First-principles data

Within r2SCAN+U, MnV₃O₆ (P1) is found to have a crystal density of 4.91 g/cc and an energy above the lowest-energy combination of other phases of 34 meV per atom.

In experiments on ZnMoTeO6 (P21212), the density is 5.3 g/cm³ (orthorhombic, directly measured, not from cell). Within PBE, ZnMoTeO6 (P21212) is found to have a crystal density of 4.97 g/cc, an energy above the lowest-energy combination of other phases of 17 meV per atom and an atomisation energy per atom of 4.71 eV per atom.

Within r2SCAN+U, CsCr2F5 (Cmmm) is found to have an average volume per atom of 15.6 Å³/atom.

Within the Bethe-Salpeter equation (on r2SCAN's bands), Ba2InTaO6 (Fm-3m) is found to have a S1 exciton binding energy (BSE) of 1.119 eV, a splitting between the lowest singlet and the lowest bright exciton of 469 meV, a total oscillator strength of the first bright excitonic transition of 4.29 per nm³, a polarization-maximized oscillator strength of the lowest bright excitonic transition of 4.3 per nm³ and a ΔEST of 250.7 meV.

Within r2SCAN+rVV10, Mn₂CrTe₃ (P6₃/mcm) is found to have a net magnetization of 0.67 μB per atom.

Pt₆Si₂B (P6̄2m) was studied in r²SCAN, where its crystal density equals 16.62 g/cc, its energy above the lowest-energy combination of other phases equals 198 meV per atom, its atomisation energy per atom equals 5.92 eV per atom and its density of states at the Fermi level equals 0.39 per eV per atom.

NaSrAs (P6̄2m) was studied in HSE06, where its theoretical energy gap equals 1.55 eV.

Within PBE, KLiAlF₅ (C2/c) is found to have a crystal density of 2.58 g/cc, an energy above the lowest-energy combination of other phases of -1 meV per atom and an atomisation energy per atom of 4.73 eV per atom.

In the lab, BaAl2S4 (cubic, Pa-3) shows a band gap of 4.1 eV. BaAl₂S₄ (I4̄) was studied in HSE06, where its theoretical energy gap equals 5.00 eV.

LiMgOs₂O₈ (Cmmm) was studied in r²SCAN, where its crystal density equals 6.85 g/cc, its energy above the lowest-energy combination of other phases equals 22 meV per atom, its atomisation energy per atom equals 5.05 eV per atom and its density of states at the Fermi level equals 0.10 per eV per atom.

Within r2SCAN+D4, SiIF5 (P1) is found to have a ΔHf of -2.59 eV per atom.

Within HSE06, LiSbO3 (Fddd) is found to have a net magnetization of 0.00 μB per atom.

Within r2SCAN+rVV10, PdSeS (P2₁2₁2₁) is found to have a ΔHf of -0.32 eV per atom.

Li₃Ru₅Si₂ (R3̄m) was studied in r²SCAN, where its ΔHf equals -0.13 eV per atom.

LaAuSi (P6̄m2) was studied in r²SCAN (remark: the magnetic order is undecided), where its net magnetization equals 0.06 μB per atom.

Within r²SCAN, KAl2F7 (P4/mbm) is found to have a net magnetization of 0.00 μB per atom.

Within a learned potential, on a structure that the potential relaxed and DFT didn't, Pb2LaC12F7 (P1) is found to have a MLIP-relaxed volume (no DFT relaxation) of 12.04 Å³/atom, a ΔEf with both energy and relaxation from an ML potential instead of DFT of -1.389 eV per atom and a MLIP energy above competing phases (MLIP-relaxed structure, no DFT relaxation) of 65 meV per atom.

LiMn4AsTe3 (Pmmn) was studied in r2SCAN+rVV10, where its maximum on-site magnetic moment equals 4.14 μB, its magnetization equals 0.00 T, its absolute spin polarisation at the Fermi level equals 0.0 % and its min(E_non-FM) − EFM equals -295 meV per magnetic atom.

Ba₂CuO₂Br₂ (P2₁/m) was studied in r2SCAN+rVV10, where its crystal density equals 5.32 g/cc, its energy above the lowest-energy combination of other phases equals 55 meV per atom and its atomisation energy per atom equals 4.61 eV per atom.

AcBiOTe₂ (R3̄m) was studied in r2SCAN+rVV10, where its theoretical energy gap equals 1.16 eV.

OH₃Br (R3m) was studied in PBE, where its average volume per atom equals 16.9 Å³/atom.

CaHgSn (P6₃/mmc) was studied in r²SCAN, where its net magnetization equals 0.00 μB per atom.

Within r²SCAN, BeSiN2 (Pmc21) is found to have a theoretical energy gap of 4.91 eV.

Nb6RhGa (Pm-3) was studied in PBE, where its net magnetization equals 0.00 μB per atom.

Hf₂Pd₂In (P4/mbm) was studied in r²SCAN, where its ΔHf equals -0.68 eV per atom.

Within r2SCAN+rVV10, Cu₂HfCl₄F₂ (Fmmm) is found to have an average volume per atom of 22.8 Å³/atom.

Within r²SCAN, Li₂MgGeO₄ (P2/c) is found to have an average volume per atom of 8.7 Å³/atom.

Experiment gives MnTiO3 (R3c) an ordered moment of 3.9 μB (for Mn, at 2 K, by neutron diffraction). MnTiO₃-II was studied in PBEsol, where its maximum on-site magnetic moment equals 3.74 μB, its magnetization equals 0.00 T and its min(E_non-FM) − EFM equals -115 meV per magnetic atom.

Within r2SCAN+rVV10, K₂CuMnCl₆ (P4/m) is found to have a crystal density of 2.99 g/cc, an atomisation energy per atom of 3.42 eV per atom and a density of states at the Fermi level of 0.164 per eV per atom.

BaPtSn₂Bi (I4mm) was studied in r²SCAN, where its crystal density equals 9.05 g/cc, its energy above the lowest-energy combination of other phases equals 47 meV per atom, its atomisation energy per atom equals 3.99 eV per atom and its density of states at the Fermi level equals 0.21 per eV per atom.

a MoBe(0 1 0) slab (Cmcm) was studied in r²SCAN, where its surface energy σ equals 3.00 J/m².

Within r²SCAN, K9V2P4F5 (I4mm) is found to have a crystal density of 2.18 g/cc, an energy above the lowest-energy combination of other phases of 50 meV per atom and an atomisation energy per atom of 3.48 eV per atom.